Computed values

Compound; Symmetry; Method; Volume [Å³/atom]; experimental value
NaBe₄As₃; Cmcm; GGA-PBE; 15.6; -
Rb₂BiO₃; Cm; r²SCAN; 21.6; -
Hg₂ZnF₆; R3̄; HSE; 15.4; -
thallium(I) metaphosphate (TlPO₃); P4̄2₁c; r2SCAN+rVV10; 15.5; -
RaPtBi; P6̄m2; r2SCAN+rVV10; 32.4; -
Li2Ni3P3; P4/nmm; r²SCAN; 12.9; -
Ca(BrO₃)₂; Fdd2; r²SCAN; 14.7; -
LaBi₂; Pnma; r2SCAN+rVV10; 32.2; -
LiHf₂Al₃; R3̄m; r²SCAN; 17.1; -
Na3La5Sb6; R3; r2SCAN+rVV10; 32.5; -
Ga3MoO6; Cm; r2SCAN+U; 11.2; -
Tl₂PbHfS₄; P2/m; r2SCAN+rVV10; 25.3; Tl2PbHfS4 (C2/c): volume = 25.19 Å³/atom (296 K, diffraction)